When AlB3N4 in P-6m2, No. 187 is calculated with HSE06@PBE, the computed bandgap energy is 3.97 eV.
We ran PBE+D3(BJ) on FeNbTe3 in P2_1/m, No. 11 (spins ferromagnetic) and found that its computed bandgap energy is 0.00 eV.
When TaVS5 in P2_1/m, No. 11 is calculated with B3LYP, the computed bandgap energy is 1.82 eV.
When Sc3In2Al3N8 in Cm, No. 8 (Cm order with 67% unlike pairs) is calculated with HSEsol, the computed bandgap energy is 2.85 eV.
When In2ScAlN4 in I-4, No. 82 is calculated with WC, the computed bandgap energy is 1.74 eV.
We ran r²SCAN on In3GaSe3S in P3m1 (+1% biaxial strain in the (0001) plane) and found that its computed bandgap energy is 0.61 eV.
Measurements on unstrained SiO2 (P3121) find a band gap of 8.6 eV (XPS valence edge plus core-level electron energy loss onset). We ran HSE06@PBE on β-quartz silicon dioxide (-1.5% biaxial strain in the (10-10) plane) and found that its computed bandgap energy is 7.43 eV.
We ran PBEsol on Ti3Cr2N5 in C2/m (+0.8% biaxial strain in the (010) plane) and found that its computed bandgap energy is 0.00 eV.